1. cubic BrK (Pm3̄m), at 4 GPa: LDA V/N 24.9 Å^3/atom; vs experiment: BrK (Fm-3m) at ambient pressure: volume 35.69 Å³/atom (diffraction)
2. tetragonal Al₂NbO₁₂Pb₄Ta (I4/mmm): MACE-MPA-0 (machine-learned potential) (remark: without LO-TO splitting) highest optical phonon frequency at Γ 875 cm⁻¹
3. cubic ClRb (Pm3̄m), +1% biaxial strain in the (111) plane: GW (G0W0 from PBE) calculated electronic band gap 7.48 eV; vs experiment: unstrained ClRb (rocksalt, Fm-3m): band gap 8.2 eV (80 K, direct, Γ15(3/2)-Γ1 interband threshold, optical absorption)
4. cubic CdGa₄MgO₈ (F4̄3m), -2% biaxial strain in the (001) plane: GGA-PBE D_calc 5.728 g/cm3, average nearest-neighbour interatomic distance 2.016 angstrom, shortest bond length from Mg to its first coordination sphere 2.026 angstrom, longest center-to-vertex distance in the Mg coordination polyhedron 2.026 angstrom, strain perpendicular to the (001) plane 2.634 %